First-principles data

formula	symmetry	system	theory	remark	result	measured
Sn₃Br₂I₄	P3̄m1	Se-for-Br substitution (Se(Br)), 12.5% Se doping	r2SCAN+rVV10	doubtful: the moment doesn't fit the electron count, so bands are partly filled on this k-mesh	theoretical maximum bandgap in the neighbourhood of the Fermi energy 1.764 eV; theoretical HOMO-LUMO energy gap ΔEHL 0.000 eV	-
Ge8SSe7	Pm	I substituting for Se (site 3 of 5), 1 in 14	r2SCAN+rVV10	-	theoretical maximum bandgap in the neighbourhood of the Fermi energy 0.979 eV; theoretical HOMO-LUMO energy gap ΔEHL 0.000 eV	-
CuBSSe	Cc	-	r2SCAN+rVV10	-	theoretical maximum bandgap in the neighbourhood of the Fermi energy 1.617 eV; theoretical HOMO-LUMO energy gap ΔEHL 1.617 eV	-
Ca₃V₂O₈	C2/m	Pd-for-Ca substitution (Pd(Ca)) (site 1 of 2), 1 in every 12 substituted	HSE06	doubtful: the cell's symmetry or starting geometry may have kept it from a lower structure	theoretical maximum bandgap in the neighbourhood of the Fermi energy 2.817 eV; theoretical HOMO-LUMO energy gap ΔEHL 2.817 eV	undoped Ca3V2O8 (R3c): band gap 3.55 eV (powder, UV-vis diffuse reflectance)
chalcopyrite AgGaS₂	-	Cu-for-Ag substitution (Cu(Ag)), 1 in every 8 substituted	DD-RSH-CAM	-	theoretical maximum bandgap in the neighbourhood of the Fermi energy 2.597 eV; theoretical HOMO-LUMO energy gap ΔEHL 2.597 eV	undoped AgGaS2 (I-42d): band gap 2.75 eV (298 K)
LiHSe	Cc	-	PBEsol	-	theoretical maximum bandgap in the neighbourhood of the Fermi energy 2.606 eV; theoretical HOMO-LUMO energy gap ΔEHL 2.606 eV	-
ordered In₀.₅Al₀.₅P₀.₇₅As₀.₂₅	Cmm2	-	LDA	-	theoretical maximum bandgap in the neighbourhood of the Fermi energy 1.120 eV; theoretical HOMO-LUMO energy gap ΔEHL 1.120 eV	-
JBW zeolite SiO₂	-	N-for-O substitution (N(O)) (site 2 of 4), 1 in every 24 substituted	GW (G₀W₀@r2SCAN)	doubtful	theoretical maximum bandgap in the neighbourhood of the Fermi energy 4.762 eV	undoped SiO2 (phase not stated): band gap 9.0 eV (300 K)
I	P2/c	-	HSE06+D3(BJ)	-	theoretical maximum bandgap in the neighbourhood of the Fermi energy 1.347 eV; theoretical HOMO-LUMO energy gap ΔEHL 1.347 eV	I (Cmce): band gap 1.25 eV (bulk crystalline iodine)
ordered Cd₀.₅Hg₀.₅Se₀.₂₅Te₀.₇₅	Pm	Mn-for-Cd substitution (Mn(Cd)) (next to 1 Se and 3 Te), 1 in every 8 substituted	HSE06	-	theoretical maximum bandgap in the neighbourhood of the Fermi energy 0.250 eV; theoretical HOMO-LUMO energy gap ΔEHL 0.250 eV; net spin magnetization integrated over the cell 5 μ_B; maximum local spin moment 4.528 μ_B	-
Ca₃AsP₂	P6̄2m	neutral interstitial N (Nᵢ), simulation box of 36 atoms	optPBE-vdW	doubtful: the moment doesn't fit the electron count, so bands are partly filled on this k-mesh	theoretical maximum bandgap in the neighbourhood of the Fermi energy 0.299 eV; theoretical HOMO-LUMO energy gap ΔEHL 0.000 eV	-
ordered PbS₀.₁₂₅Te₀.₈₇₅	P1̄	In-for-Pb substitution (In(Pb)) (site 2 of 4), 1 in every 16 substituted	BLYP	-	theoretical maximum bandgap in the neighbourhood of the Fermi energy 0.204 eV; theoretical HOMO-LUMO energy gap ΔEHL 0.000 eV	-
ordered Mg₀.₂₅Cd₀.₂₅Zn₀.₅S	I4̄2m	-	r2SCAN+D3(BJ)-ATM	-	theoretical maximum bandgap in the neighbourhood of the Fermi energy 2.661 eV; theoretical HOMO-LUMO energy gap ΔEHL 2.661 eV	-
MgIn₂Se₄	I4̄2m	S-for-Se substitution (S(Se)), 3.12% S doping	LDA	-	theoretical maximum bandgap in the neighbourhood of the Fermi energy 0.927 eV; theoretical HOMO-LUMO energy gap ΔEHL 0.927 eV	-
ordered In₀.₂₅Ga₀.₅Al₀.₂₅As	Pmm2	Sn-for-In substitution (Sn(In)), 1 in every 4 substituted	PBEsol	-	theoretical maximum bandgap in the neighbourhood of the Fermi energy 0.222 eV; theoretical HOMO-LUMO energy gap ΔEHL 0.000 eV	-
Al₆AsSb₅	Pmm2	neutral Sb vacancy (V(Sb)) (site 2 of 3), simulation box of 48 atoms	HSE06	-	theoretical maximum bandgap in the neighbourhood of the Fermi energy 0.715 eV; theoretical HOMO-LUMO energy gap ΔEHL 0.000 eV	-
BeZn₃Se₄	P4̄3m	P-for-Se substitution (P(Se)), 1 in every 16 substituted	HSE06	-	theoretical maximum bandgap in the neighbourhood of the Fermi energy 2.855 eV; theoretical HOMO-LUMO energy gap ΔEHL 0.000 eV	-
HfS₃	P2₁/m	Te-for-S substitution (Te(S)) (site 3 of 3), 1 in every 24 substituted	DD-r2SCANH	-	theoretical maximum bandgap in the neighbourhood of the Fermi energy 1.975 eV; theoretical HOMO-LUMO energy gap ΔEHL 1.975 eV	undoped HfS3 (monoclinic P2_1/m, P21/m): band gap 2.45 eV (single crystal, UV-VIS absorption)
CdZn5S3Se3	Cm	B substituting for Zn (site 3 of 5), 1 in 15	optPBE-vdW	-	theoretical maximum bandgap in the neighbourhood of the Fermi energy 1.380 eV; theoretical HOMO-LUMO energy gap ΔEHL 0.000 eV	-
In2GaAl5As8	Pm	-	r²SCAN	-	theoretical maximum bandgap in the neighbourhood of the Fermi energy 1.340 eV; theoretical HOMO-LUMO energy gap ΔEHL 1.340 eV	-
Ca₄Ta₄SO₁₃	Pmma	large pair separation	HSE06	-	theoretical maximum bandgap in the neighbourhood of the Fermi energy 2.348 eV; theoretical HOMO-LUMO energy gap ΔEHL 2.348 eV; pair interaction energy E_int (negative values indicate attraction) 0.445 eV	-
Cu₂SnBr₆	-	2D form	HISS	-	theoretical maximum bandgap in the neighbourhood of the Fermi energy 3.040 eV; theoretical HOMO-LUMO energy gap ΔEHL 1.998 eV	-
cubic SrTiO₃	-	Re-for-Sr substitution (Re(Sr)), 1 in every 8 substituted	HSE06	doubtful: the cell's symmetry or starting geometry may have kept it from a lower structure	theoretical maximum bandgap in the neighbourhood of the Fermi energy 2.313 eV; theoretical HOMO-LUMO energy gap ΔEHL 2.313 eV; net spin magnetization integrated over the cell 5 μ_B; maximum local spin moment 4.135 μ_B	undoped SrTiO3 (cubic perovskite, Pm-3m): band gap 3.2 eV
MgSnPAs	I2₁2₁2₁	-	HSE06	-	theoretical maximum bandgap in the neighbourhood of the Fermi energy 1.663 eV; theoretical HOMO-LUMO energy gap ΔEHL 1.663 eV	-
tetragonal SrHfO₃	I4/mcm	-	r²SCAN	-	theoretical maximum bandgap in the neighbourhood of the Fermi energy 4.655 eV; theoretical HOMO-LUMO energy gap ΔEHL 4.655 eV	SrHfO3 (cubic perovskite, Pm-3m): band gap 6.1 eV
GaAl6N7	Imm2	Si substituting for Al (site 3 of 3), 16.7% Si	TASK	-	theoretical maximum bandgap in the neighbourhood of the Fermi energy 3.825 eV; theoretical HOMO-LUMO energy gap ΔEHL 0.000 eV	-
V₂AgO₆	P1̄	neutral O vacancy (Vac(O)) (site 3 of 3), simulation box of 36 atoms	HSE06	-	theoretical maximum bandgap in the neighbourhood of the Fermi energy 1.325 eV; theoretical HOMO-LUMO energy gap ΔEHL 0.159 eV; net spin magnetization integrated over the cell 2 μ_B; maximum local spin moment 0.549 μ_B	-
Hg2Zn4S3Se3	P1	-	HSE06	-	theoretical maximum bandgap in the neighbourhood of the Fermi energy 1.421 eV; theoretical HOMO-LUMO energy gap ΔEHL 1.421 eV	-
Sn3Ge3Se2Te4	P1	Ga substituting for Ge (site 3 of 3), 1 in 6	HSE06	-	theoretical maximum bandgap in the neighbourhood of the Fermi energy 0.509 eV; theoretical HOMO-LUMO energy gap ΔEHL 0.000 eV	-
Ra₂YOsO₆	I4/mmm	neutral Y on the Os site (Y(Os)), simulation box of 40 atoms	HSE12s	not the ground state; doubtful: the run may have ended in a false, metastable or unconverged electronic or spin state	theoretical maximum bandgap in the neighbourhood of the Fermi energy 0.623 eV; net spin magnetization integrated over the cell 1 μ_B; maximum local spin moment 0.264 μ_B	-
stannite Cu₂CdSnS₄	I4̄2m	Ca-for-Cu substitution (Ca(Cu)), 25% Ca doping	HSE06	doubtful	theoretical maximum bandgap in the neighbourhood of the Fermi energy 0.731 eV	undoped Cu2CdSnS4 (I-42m): band gap 1.41 eV
ordered In₀.₂₅Al₀.₇₅P₀.₅As₀.₅	Amm2	neutral As vacancy (V(As)) (next to 4 Al), simulation box of 32 atoms	DD-RSH-CAM	doubtful: the run may have ended in a false, metastable or unconverged electronic or spin state	theoretical maximum bandgap in the neighbourhood of the Fermi energy 0.593 eV; theoretical HOMO-LUMO energy gap ΔEHL 0.000 eV; net spin magnetization integrated over the cell 0.500 μ_B; maximum local spin moment 0.047 μ_B	-